First-principles data

Q: What does PET-OMAD-S (machine-learned potential) give for Al2RhTi (P-6m2)?
A: The shear modulus (Hill average) is 75.04 GPa, the Young's modulus (Hill average) is 187.3 GPa, the elastic constant C11 is 191.2 GPa, the elastic constant C12 is 55.24 GPa, the elastic constant C13 is 101.4 GPa and the elastic constant C33 is 246.6 GPa.

Measurements on GeSe (Pnma) find a hole mobility of 70 cm²/(V s) (295 K). Measurements on GeSe (orthorhombic, Pnma) find a hole mobility of 70 cm²/(V s).
Q: What does PBEsol on HSE06 bands + SOC give for germanium selenide (GeSe) (P3m1)?
A: The electron mobility at 300 K (mean over directions) is 147.0 cm²/(V s), the electron mobility at 300 K (in the basal plane) is 156.3 cm²/(V s), the electron mobility at 300 K (along c) is 128.4 cm²/(V s), the hole mobility at 300 K (mean over directions) is 169.7 cm²/(V s), the hole mobility at 300 K (in the basal plane) is 109.4 cm²/(V s) and the hole mobility at 300 K (along c) is 290.3 cm²/(V s).

Q: What does DFT-PBEsol give for HfCo2Si2 (I4/mmm) (-1.5% biaxial strain in the (100) plane)?
A: The electron-phonon coupling constant λ is 0.216 and the electrons' mean free path at 300 K is 10.28 nm.

Q: What does DFT-PBEsol give for ordered Ba0.5Sr2.5SiO5 (Fmm2)?
A: The electron effective mass is 0.41 m_e.

Q: What does MACE-MPA-0 (machine-learned potential) give for Al3Sc3P2O6 (C2/m)?
A: The bulk modulus is 106 GPa.

Q: What does rVV10 give for ordered As2Se0.5S0.5 (P-1)?
A: The bulk modulus is 24 GPa.

Q: What does MACE-MPA-0 (machine-learned potential) give for MgHg3S2Te2 (R3m) (-2% biaxial strain in the (0001) plane)?
A: The lowest optical phonon at the zone centre (negative if imaginary) is 19.29 cm⁻¹.

In the lab, unstrained CdS (F-43m) shows a volume of 24.81 Å³/atom (diffraction).
Q: What does DFT-r2SCAN give for zincblende cadmium sulfide (-2% uniaxial strain along [110])?
A: The volume is 25.3 Å³/atom.

Task: estimate the PBEsol+D3 result for InCsO2 (R-3m).
Answer: elastic Debye temperature 337.1 K

Task: estimate the vdW-DF2 result for NbRh2Zn (P4/mmm) (on the lattice of MoRh2Zn).
Answer: density of states within about 0.2 eV of the Fermi level 0.793 states/eV per atom and mean Fermi velocity 5.085 10⁵ m/s

Q: What does LAK give for In4BAs3Sb2 (R3m) (remark: doubtful: it includes the strain energy of another functional's geometry)?
A: The formation energy is -0.01 eV/atom.

Q: What does MACE-MPA-0 (machine-learned potential) give for Ag3PdZr4 (P4/mmm) (remark: without LO-TO splitting)?
A: The highest zone-center phonon is 166 cm-1.